{"formula": "HfZrTa2Ge2", "sg": "I4mm, no. 107", "case": "Nb atom occupying a Ta lattice site, 1 in 10", "xc": "DFT-PBEsol", "energy of substitution [eV]": -0.17}
{"formula": "ZrTa4C3", "sg": "P63/mmc", "case": "Ge substituting for C (site 1 of 2), 16.7% Ge", "xc": "MN12-SX", "D(E) averaged from about 0.4 eV below to about 0.4 eV above E_F [states/eV per atom]": 0.440}
{"formula": "(110)-oriented Fe5Ir surface", "sg": "P4/mmm, no. 123", "case": "7.9 Å film", "xc": "DFT (r2SCAN)", "computed energy band gap [eV]": 0.00}
{"formula": "(110)-oriented CoPtCu surface", "sg": "P4mm, no. 99", "case": "7.6 Å film", "xc": "DFT (r2SCAN)", "nearest-neighbor distance averaged over all atoms [Å]": 2.485, "geometric slab thickness excluding atomic radii [Å]": 5.876, "smallest interatomic separation [Å]": 2.345}
{"formula": "PdCu4", "sg": "C2/m, no. 12", "xc": "PET-OMat-S (machine-learned potential)", "formation energy [eV/atom]": -0.08}
{"formula": "Ba2PdO3", "sg": "Immm, no. 71", "xc": "DFT (r2SCAN)", "average volume per atom [Å³/atom]": 17.5, "expt.": "volume 17.39 Å³/atom (diffraction)"}
{"formula": "(0001)-oriented YbAl2Ge2 surface", "sg": "P-3m1, no. 164", "case": "6.7 Å film", "xc": "hybrid DFT (HSE06)", "remark": "doubtful", "CBM depth below vacuum [eV]": 3.86}
{"formula": "(110)-oriented YHfCu4 surface", "sg": "P4/mmm, no. 123", "case": "9.4 Å film", "xc": "DFT (r2SCAN)", "surface energy [J/m^2]": 1.30}